| crystal | space group | system | functional | remark | result | measured |
|---|---|---|---|---|---|---|
| LiCaIrH6 | F-43m | - | RPA@r2SCAN | - | formation energy from the elements -0.55 eV per atom | - |
| Zn2SiO4-V | - | - | PBEsol | - | low-frequency dielectric constant 12.5 | Zn2SiO4 (R-3): static permittivity = 6.6 (polycrystal, millimetre-wave dielectric measurement) |
| Ba2LuPO6 | #225 | - | MACE-MPA-0 (machine-learned potential) | - | polycrystalline longitudinal sound velocity 6.010 km/s; polycrystalline transverse sound velocity 3.526 km/s; Debye characteristic temperature from elastic data 497.7 K | - |
| Sr3La4O9 | R3 | - | PBEsol | - | highest zone-center phonon frequency of the computed cell 593.6 cm-1 | - |
| L10 IrMn | - | +2.25% [001] uniaxial strain | SCAN | - | density of states within about 0.4 eV of the Fermi energy 1.132 states/eV per atom; maximum local spin moment 3.325 Bohr magnetons | - |
| MgZnSSe | #186 | - | HSE06 | - | calculated minimum direct energy gap 3.098 eV | - |
| AgCuCdSiSe4 | #82 | - | SCAN+rVV10 | - | orientationally averaged effective hole mass (harmonic average) 0.263 m₀ | - |
| K2TaSCl5 | #107 | - | N12 | doubtful | orientationally averaged effective hole mass (harmonic average) 1.720 m₀ | - |